Simulation summary

Pb4CGe3 (P-4m2), -3% biaxial strain in the (001) plane / LAK / density of states within about 0.2 eV of the Fermi level 0.203 states/eV per atom
manganese metal (Mn) (No. 166), +2% (0001) biaxial strain, out-of-plane dimension fixed / MEAM (force field) (remark: without LO-TO splitting) / highest zone-center phonon frequency 199 cm⁻¹
MgCsAs (No. 129) / PBEsol on HSE06 bands + spin-orbit coupling / electron mobility at 300 K (mean over directions) 87.01 cm²/(V s) / electron mobility at 300 K (in the basal plane) 107.6 cm²/(V s) / electron mobility at 300 K (along c) 45.81 cm²/(V s) / hole mobility at 300 K (mean over directions) 25.36 cm²/(V s) / hole mobility at 300 K (in the basal plane) 35.84 cm²/(V s) / hole mobility at 300 K (along c) 4.402 cm²/(V s)
VTaTi2C2 (No. 8) / HSE06 / density of states within about 0.2 eV of the Fermi level 0.494 states/eV per atom
Ga2STe2 (No. 9) / r²SCAN / hole mass (harmonic mean over directions) 0.463 m_e / highest zone-centre vibration of the computed cell 373.1 cm⁻¹
In3Al2PAs4 (R3m) / r²SCAN / formation energy -0.46 eV per atom
InPdSr (No. 187) / r2SCAN+SOC / volume 27.4 Å³ per atom
Pd2W (No. 139) / GGA-PBEsol / density of states within about 0.2 eV of the Fermi level 0.680 states/eV per atom / mean Fermi velocity 1.894 10⁵ m/s / Drude plasma energy (mean over directions) 2.004 eV / Drude plasma energy (in the basal plane) 2.041 eV / Drude plasma energy (along c) 1.929 eV / resistivity times mean free path, ρλ (mean over directions) 33.11 10⁻¹⁶ Ω m²
Pb3Sn2Se2Te3 (No. 160), -0.8% uniaxial strain parallel to [1-100] / PBEsol0 / volume 30.2 Å³ per atom
Ca2Rh3Sb (R-3m), on the lattice of Ca2Rh3As / GGA-PBEsol / resistivity times mean free path, ρλ (along c) 13.85 10⁻¹⁶ Ω m²
Nb3ZrO6 (No. 148) / SevenNet-0 (machine-learned potential) / elastic constant C44 54.41 GPa / Poisson's ratio (Hill average) 0.337 / longitudinal speed of sound in a polycrystal 5.795 km/s / transverse speed of sound in a polycrystal 2.872 km/s / elastic Debye temperature 393.8 K
LaLuO3 (Pnma), +2% biaxial strain in the (001) plane, other dimensions held / r²SCAN / calculated smallest direct gap 4.692 eV [experiment: LaLuO3 (Pnma): optical gap = 5.6 eV (at an unstated temperature, on a single crystal)]
SnBa2S3 (No. 15) / DD-r2SCANH / calculated band gap 2.97 eV
Zn6Ti2Sc (No. 191) / GGA-PBEsol / density of states within about 0.2 eV of the Fermi level 0.819 states/eV per atom / shear modulus (Hill average) 64.95 GPa / Young's modulus (Hill average) 162.0 GPa / elastic constant C11 223.8 GPa / elastic constant C12 55.42 GPa / elastic constant C13 71.48 GPa
o-hafnia (No. 29), (001) biaxial strain, ε = -3% / r²SCAN / energy relative to the unstrained cell 32.32 meV/atom / mean in-plane stress, positive in tension -16.15 GPa
Co2LuLaSi2 (No. 74), -1.2% uniaxial strain parallel to [100] / PET-OMat-S (machine-learned potential) (remark: doubtful: it relaxed to a cell whose proportions differ from the given one's by over 8%) / lowest optical phonon at the zone centre (negative if imaginary) 78.91 cm⁻¹
Al3Ru4W (No. 139) / HSE06 / density of states within about 0.2 eV of the Fermi level 0.203 states/eV per atom
AuK3Se2 (No. 167) / LDA / formation energy -0.98 eV per atom
Al2PBi (No. 122) / PET-MAD-S 1.6 (machine-learned potential) / elastic constant C44 44.22 GPa / Poisson's ratio (Hill average) 0.263 / longitudinal speed of sound in a polycrystal 4.691 km/s / transverse speed of sound in a polycrystal 2.660 km/s / elastic Debye temperature 298.5 K
ordered MgS0.5Te0.5 (No. 160) / r²SCAN / formation energy -1.28 eV per atom
Nb2Ge (No. 129) / r²SCAN / formation energy -0.43 eV per atom
AlB2N3 (No. 8) / r2SCAN+rVV10 / volume 8.6 Å³ per atom
ZrRu (No. 166) / GGA-PBEsol / bulk modulus 200 GPa
Cs2AuBr (Fm-3m) / PET-MAD-S 1.6 (machine-learned potential) / longitudinal speed of sound in a polycrystal 2.097 km/s / transverse speed of sound in a polycrystal 1.210 km/s / elastic Debye temperature 117.0 K